DFT results

- Si: silicon with 1 B added and 3 Si removed, in charge state −2, structure 019d5e: PBEsol energy referenced to the starting point 0.02 eV
- orthorhombic CoMoP in Pnma: r2SCAN meta-GGA calculated density 8.61 g/cm³, E_compound − E_competing phases -84 meV atom⁻¹, crystal binding energy relative to isolated atoms 5.14 eV per atom, electronic DOS g(EF) 0.36 per eV per atom
- GaAs (0.95 µm, 1e15 cm⁻³ doping): DFT (PBEsol) formation enthalpy from the binaries 0.0 meV atom⁻¹
- tetragonal AuKF4 in I4/mcm: r2SCAN meta-GGA cell volume per atom 17 Å³/atom [expt.: volume = 17.01 Å³/atom (diffraction)]
- rhombohedral AlCdAsSe in R3m: r2SCAN+rVV10 magnetic moment per atom 0.0 μB/atom
- Mg in Al24Ga12N36: HSE06 level and multiphonon plus radiative capture, with detailed balance deep-level transient spectroscopy (DLTS) peak temperature 227 K
- Zn4Al in P-3m1: DFT (PBEsol) cell volume per atom 14 Å³/atom
- tetragonal TaTi2 in I4/mmm: DFT (PBE) ΔHf 0.1 eV per atom
- Rb3Pb2F11 in I4/mmm: HSE06 hybrid DFT calculated energy band gap 5.1 eV
- tetragonal ThOSe(0 0 1) slab in P4/nmm: r2SCAN meta-GGA surface energy per unit area 0.4 J/m^2
- PbInF7 in P21: r2SCAN+rVV10 ΔHf -2.4 eV per atom
- trigonal GaBaGeH(11-20) slab in P3m1: r2SCAN+rVV10 IP 3.6 eV